Calculated properties

Sr₂Mn₂OSe₂F₂ (space group I4/mmm, tetragonal) was studied in hybrid DFT (HSE06), where its cell volume per atom equals 18.2 Å³ per atom.

Ir₂ZnGa (space group Fm-3m, cubic) was studied in HSEsol, where its cell volume per atom equals 13.3 Å³ per atom.

Ag2ZnSnS2Te2 (space group Fmm2) was studied in r²SCAN0+SOC, where its cell volume per atom equals 27.1 Å³ per atom.

AlB₂ (space group P6/mmm, hexagonal) (+2.4% uniaxial strain along [11-20]) was studied in MACE-MPA-0 (machine-learned potential), where its cell volume per atom equals 8.5 Å³ per atom.

Within PET-MAD-S 1.6 (machine-learned potential), TlBiF₆ (space group R-3m, rhombohedral) is found to have a cell volume per atom of 17.6 Å³ per atom.

Cd₂HgSe₃ (space group Cc, monoclinic) (+0.75% biaxial strain in the (001) plane) was studied in DFT (r2SCAN), where its cell volume per atom equals 29.3 Å³ per atom.

B3As2Sb (space group I-4m2) (+1% biaxial strain in the (001) plane) was studied in DFT (PBEsol), where its cell volume per atom equals 15.1 Å³ per atom.

Within optB86b-vdW, A15 V₃Al (+1.5% uniaxial strain along [110]) is found to have a cell volume per atom of 13.6 Å³ per atom.

SrIrZn2 (space group R3m) (-1.5% biaxial strain in the (0001) plane) was studied in SevenNet-l3i5 (machine-learned potential), where its cell volume per atom equals 22.2 Å³ per atom.

Within MACE-MPA-0 (machine-learned potential), Ga₇P₃As₃Sb (space group R3m, rhombohedral) (-1.2% uniaxial strain along [0001]) is found to have a cell volume per atom of 23.1 Å³ per atom.

Al4TeS5 (space group P1) was studied in DFT (PBEsol), where its cell volume per atom equals 22.7 Å³ per atom.

As measured, unstrained P3N5 (Imm2) has a volume of 9.25 Å³/atom (diffraction). γ-P₃N₅ (-1% uniaxial strain along [100]) was studied in PET-MAD-S 1.6 (machine-learned potential), where its cell volume per atom equals 9.3 Å³ per atom.

Sr₄Sb₂O (space group I4mm, tetragonal) was studied in DFT (LDA) (remark: doubtful), where its cell volume per atom equals 28.7 Å³ per atom.

SnPbGe₄ (space group Cm, monoclinic) was studied in MACE-MPA-0 (machine-learned potential), where its cell volume per atom equals 27.8 Å³ per atom.

Within DFT (r2SCAN), Ga₃AlN₂P₂ (space group Amm2, orthorhombic) is found to have a cell volume per atom of 15.3 Å³ per atom.

W₃B₂ (space group P4/mbm, tetragonal) was studied in hybrid DFT (HSE06), where its cell volume per atom equals 11.4 Å³ per atom.

Ti₂MoCu (space group P4/mmm, tetragonal) was studied in MS1, where its cell volume per atom equals 15.1 Å³ per atom.

Measurements on unstrained NbNO (P21/c) find a volume of 10.65 Å³/atom (diffraction). Within DFT (PBEsol), baddeleyite-type NbNO (+1.5% biaxial strain in the (010) plane) is found to have a cell volume per atom of 10.8 Å³ per atom.

Within hybrid DFT (HSE06), MgNbIrZn (space group F-43m, cubic) is found to have a cell volume per atom of 15.5 Å³ per atom.

Measurements on Cs2HfF6 (P-3m1) find a volume of 19.65 Å³/atom (diffraction). Within DFT (r2SCAN), Cs₂HfF₆ (space group P-3m1, trigonal) is found to have a cell volume per atom of 19.3 Å³ per atom.

Within hybrid DFT (HSE06), Cu₃AsS₂Se₂ (space group C2, monoclinic) is found to have a cell volume per atom of 20.0 Å³ per atom.

ordered Sn₀.₂₅Si₀.₇₅ (space group P-4m2, tetragonal) (at 1 GPa) was studied in PET-MAD-S 1.6 (machine-learned potential), where its cell volume per atom equals 23.2 Å³ per atom.

CrNi₄ (space group I4/m, tetragonal) was studied in DFT (LDA), where its cell volume per atom equals 10.1 Å³ per atom.

Cu3Au-type PtCu₃ was studied in rev-vdW-DF2, where its cell volume per atom equals 12.7 Å³ per atom.

Within r²SCAN+rVV10, RbFeF₆ (space group R-3m, rhombohedral) is found to have a cell volume per atom of 14.5 Å³ per atom.

HfTiCu (space group I4mm, tetragonal) (-1.5% uniaxial strain along [100]) was studied in hybrid DFT (HSE06), where its cell volume per atom equals 17.0 Å³ per atom.

Experimentally, BaSiF6 (R-3m) has a volume of 13.08 Å³/atom (diffraction). Within MS0, BaSiF6 (space group R-3m) is found to have a cell volume per atom of 13.2 Å³ per atom.

Within SevenNet-l3i5 (machine-learned potential), Sr₂OBrI (space group C2/m, monoclinic) is found to have a cell volume per atom of 34.3 Å³ per atom.

Ga₄Al₂N₅Sb (space group P3m1, trigonal) was studied in hybrid DFT (HSE06), where its cell volume per atom equals 13.6 Å³ per atom.

FeNi₅ (space group P-62m, hexagonal) was studied in DFT (LDA), where its cell volume per atom equals 10.2 Å³ per atom.

Ca4AsTe2Cl (space group I4/mmm) was studied in PET-MAD-S 1.6 (machine-learned potential), where its cell volume per atom equals 30.0 Å³ per atom.

Ca₃Si₅ (space group P-62m, hexagonal) was studied in r²SCAN+D3(BJ), where its cell volume per atom equals 22.0 Å³ per atom.